Computed values

1. Cs₂TiCl₄Br₂(110) surface in Imm2, 12.0 Å film: PBE conduction band minimum below the vacuum level 4.39 eV
2. InGaNAs(112̄0) surface in R3m, 7.1 Å film: PET-MAD-S 1.6 (machine-learned potential) E_surf -0.06 J/m2
3. Ti₃Pd₅(110) surface in P4/mmm, 4.7 Å film: PBE E_surf 1.48 J/m2
4. TiO2(B) in C2/m: rigid-ion Morse (force field) (remark: doubtful: it relaxed to a cell whose proportions differ from the given one's by over 8%) V/N 12.3 A^3/atom [lab value: TiO2 (P42/mnm): volume 10.41 Å³/atom (diffraction)]